First-principles data

1. barium titanium hafnium oxide BaTi2HfO6 (P4/mmm, #123), at 16 GPa: DFT (r2SCAN) N(E) within ~0.2 eV of EF 0.433 states/eV per atom
2. calcium oxide Ca2O (R-3m, #166), on the lattice of Ca2N: DFT (LDA) N(E) within ~0.2 eV of EF 0.702 states/eV per atom, mean Fermi velocity ⟨vF⟩ 2.692 10⁵ m/s, ħω_p (directional average) 2.709 eV, ωp (basal plane) 2.962 eV, intraband plasma frequency ωp (E ∥ c) 2.115 eV, directionally averaged resistivity–mean free path product 25.09 10⁻¹⁶ Ω m²
3. FeNiB2 (Pmn21), -2.4% biaxial strain in the (001) plane: DFT (PBE) (remark: doubtful) N(E) within ~0.2 eV of EF 0.363 states/eV per atom
4. vanadium oxide V2O5 (I4/mmm, #139), at 1.5 GPa: rVV10 N(E) within ~0.2 eV of EF 0.309 states/eV per atom
5. B2 VRu (Pm-3m, #221): DFT (PBE) N(E) within ~0.2 eV of EF 1.641 states/eV per atom, mean Fermi velocity ⟨vF⟩ 2.952 10⁵ m/s, ħω_p (directional average) 5.821 eV, directionally averaged resistivity–mean free path product 5.149 10⁻¹⁶ Ω m²
6. NiSn intermetallic (Pnma, #62), -2.25% uniaxial strain along [001]: BLYP N(E) within ~0.2 eV of EF 0.289 states/eV per atom
7. FePtPd2 intermetallic (Fm-3m, #225), at 4 GPa: DFT (r2SCAN) N(E) within ~0.2 eV of EF 0.675 states/eV per atom, mean Fermi velocity ⟨vF⟩ 3.391 10⁵ m/s, electron spin polarization in an energy window around EF -35.17 %, highest spin moment of any atom 3.479 Bohr magnetons
8. Bh CoPt (P-6m2, #187), on the lattice of CoAg: DFT (PBEsol) N(E) within ~0.2 eV of EF 1.050 states/eV per atom, mean Fermi velocity ⟨vF⟩ 3.759 10⁵ m/s, electron spin polarization in an energy window around EF -64.36 %, highest spin moment of any atom 1.986 Bohr magnetons [experimental value: CoPt (P4/mmm): ordered moment 1.7 μB (for Co, on a powder)]
9. fluorite-type AuGa2: DFT (PBEsol) N(E) within ~0.2 eV of EF 0.307 states/eV per atom, mean Fermi velocity ⟨vF⟩ 11.24 10⁵ m/s, Hill shear modulus 19.76 GPa, modulus of elasticity (Hill average) 55.16 GPa, single-crystal elastic constant C11 104.9 GPa, single-crystal elastic constant C12 80.10 GPa
10. TiSi3C3Sn (P3m1, #156): r²SCAN+rVV10 N(E) within ~0.2 eV of EF 0.209 states/eV per atom, electron spin polarization in an energy window around EF 15.75 %, highest spin moment of any atom 0.085 Bohr magnetons
11. ScBN2 (Pmm2, #25), on the lattice of AlBN2: LAK N(E) within ~0.2 eV of EF 0.127 states/eV per atom
12. MgCuPI (P4/mmm, #123), on the lattice of MgCuPBr: DFT (PBE) N(E) within ~0.2 eV of EF 0.552 states/eV per atom, single-crystal elastic constant C11 91.26 GPa, single-crystal elastic constant C12 131.0 GPa, single-crystal elastic constant C13 35.05 GPa, single-crystal elastic constant C33 238.4 GPa, single-crystal elastic constant C44 13.59 GPa